Computed values

GGA-PBEsol gives UPdGa (P31m, No. 157) a density of states N(E) averaged over approximately E_F ± 0.4 eV of 1.878 states/eV per atom, a DOS spin polarization near E_F of 66.34 % and a maximum atom-resolved spin moment of 1.830 Bohr magnetons.

vdW-DF2 predicts that BeTlCl3(110) surface (C2/m, No. 12) (6.8-Å-thick slab) (remark: doubtful: it includes the strain energy of another functional's geometry) has a surface energy γ of 0.19 J/m².

r2SCAN meta-GGA gives Sc3Pd2Zn(110) surface (P4/mmm, No. 123) (4.7-Å-thick slab) a work function Φ of 3.50 eV.

DFT-LDA predicts that a neutral Ge(Nb) center in Nb2Mn3Ge (R-3m, No. 166) (24-site supercell) has a density of states N(E) averaged over approximately E_F ± 0.4 eV of 1.154 states/eV per atom, a DOS spin polarization near E_F of 36.07 % and a maximum atom-resolved spin moment of 1.095 Bohr magnetons.

BEEF-vdW predicts that BaTiRhP2 (I-4m2) has a density of states N(E) averaged over approximately E_F ± 0.2 eV of 0.446 states/eV per atom.

HSE06 hybrid DFT predicts that RhPt2Bi4(001) surface (C2/m, No. 12) (12.1-Å-thick slab) (remark: doubtful: it includes the strain energy of another functional's geometry) has a surface energy γ of 1.04 J/m².

HSE06 hybrid DFT predicts that HfZr2Ti2N5(110) surface (I4mm, No. 107) (6.6-Å-thick slab) (remark: doubtful: it includes the strain energy of another functional's geometry) has a surface energy γ of 1.37 J/m².

r2SCAN+D3(BJ) predicts that LaPtAs (P63/mmc) has a density of states N(E) averaged over approximately E_F ± 0.4 eV of 0.303 states/eV per atom.

r2SCAN meta-GGA gives a neutral Va(Sn) center (site 1 of 4) in MgLa2Sn9 (P4/mmm, No. 123) (24-site supercell) (remark: doubtful) a density of states N(E) averaged over approximately E_F ± 0.4 eV of 0.532 states/eV per atom.

TM gives Hf3Zr2N4 (C2/m, No. 12) a calculated band gap of 0.00 eV.

BEEF-vdW predicts that a neutral Va(Nb) center in Sr2CaNbO6 (P2_1/c, No. 14) (40-site supercell) has a density of states N(E) averaged over approximately E_F ± 0.4 eV of 0.251 states/eV per atom.

r2SCAN meta-GGA predicts that Zr2TiAu(110) surface (P4/mmm, No. 123) (4.4-Å-thick slab) has a work function Φ of 3.89 eV.

HSE06 hybrid DFT gives a Ge(Sn) center in Sn6SiO8 (F-43m, No. 216) (16.7% Ge-doped) an a of 10.30 angstrom, an avg. dopant–NN distance (2 neighbors) of 1.867 angstrom and an atomic volume change ΔΩ/Ω_0 of -2.150 %.

r2SCAN meta-GGA predicts that a neutral P(i) center in Y3PS2 (P-3m1, No. 164) (24-site supercell) has a density of states N(E) averaged over approximately E_F ± 0.4 eV of 0.252 states/eV per atom.

r2SCAN meta-GGA predicts that a Cl(C) center in α-tantalum hemicarbide (16.7% Cl-doped) has an a of 3.158 angstrom, a c of 4.966 angstrom, an avg. dopant–NN distance (6 neighbors) of 2.383 angstrom and an atomic volume change ΔΩ/Ω_0 of 3.564 %.

HSE06 hybrid DFT gives BaLaF5 (P4/mmm, No. 123) an a of 4.072 angstrom, a c of 6.614 angstrom, a density of 5.622 g/cc, an avg. NN distance r_NN of 2.544 angstrom and a mean bond length at the Ba site for 12-fold coordination of 2.862 angstrom.

HISS gives In3GaPAs3(11-20) surface (P3m1, No. 156) (10.5-Å-thick slab) an IP of 5.68 eV.

HSE06 hybrid DFT predicts that WCr(001) surface (P4/nmm, No. 129) (12.0-Å-thick slab) has a density of states N(E) averaged over approximately E_F ± 0.2 eV of 0.665 states/eV per atom.

HSE06 hybrid DFT predicts that BaCa2Sn(110) surface (Cmcm, No. 63) (9.5-Å-thick slab) has a calculated band gap of 0.00 eV.

PET-OMat-S (machine-learned potential) gives As substituting for Al (11-fold site) in delta-Al3Ni2 (P-3m1) (1 in 18) an energy of substitution of 0.68 eV.

optB88-vdW predicts that Pd2Sn4Sb (R-3m, No. 166) has a density of states N(E) averaged over approximately E_F ± 0.4 eV of 0.478 states/eV per atom.

PET-OMAD-S (machine-learned potential) gives AgCu2Al4 (R-3m, No. 166) (remark: without LO-TO splitting) a maximum zone-center phonon frequency (no LO-TO splitting) of 312 cm-1.

GGA-PBEsol predicts that the (001) surface plane of lanthanum orthoantimonate (LaSbO4) (I4_1/a, No. 88) (5.8-Å-thick slab) has an electron affinity χ of 4.18 eV.

r2SCAN meta-GGA gives a neutral Va(N) center (next to 6 Hf) in Hf2VN3 (P-3m1, No. 164) (24-site supercell) (remark: doubtful) an average nearest-neighbor outward relaxation at the defect site of -0.013 angstrom and a maximum host-atom displacement Δr_max of 0.040 angstrom.

GGA-PBEsol predicts that Ir3Se2Te4(110) surface (C2/m, No. 12) (3.9-Å-thick slab) has a work function Φ of 4.63 eV.

PBEsol+SOC predicts that a 2D form of MoTlOI4 (C2, No. 5) (1 monolayer) (remark: not the ground state) has an electron affinity χ of 5.35 eV.

PET-OMat-S (machine-learned potential) predicts that Hf2FeCu(110) surface (Fm-3m, No. 225) (8.9-Å-thick slab) has a surface energy γ of 1.59 J/m².

GGA-PBEsol gives Au4Cu5Zn (C2/m, No. 12) a ΔH_f of -0.08 eV per atom.

r2SCAN meta-GGA gives Pd12AuIn3 (P4/mmm) a density of states N(E) averaged over approximately E_F ± 0.4 eV of 0.750 states/eV per atom.

HISS predicts that Cl substituting for O (site 2 of 4) in LaPO4 (P21/c) (1 in 16) has a calculated widest band gap in the vicinity of the Fermi level of 3.222 eV, a calculated electronic gap between occupied and empty levels of 3.222 eV, a total spin magnetic moment of the cell of 1 Bohr magnetons and a maximum atom-resolved spin moment of 0.152 Bohr magnetons. In the lab, undoped LaPO4 (P21/c) shows an optical gap of 8.0 eV (host exciton creation energy near 10 K).

AM05 predicts that Be substituting for Ge in orthorhombic ZnGeN2 (Pna21) (1 in 8) has a calculated widest band gap in the vicinity of the Fermi level of 2.034 eV and a calculated electronic gap between occupied and empty levels of 0.000 eV. Experimentally, undoped ZnGeN2 (Pna21) has a band gap of 3.42 eV (powder).

HSE12 gives the (100) surface of SrO2 (Cmcm) (7.7 Å film) (remark: doubtful: it includes the strain energy of another functional's geometry) a surface energy γ of 0.40 J/m².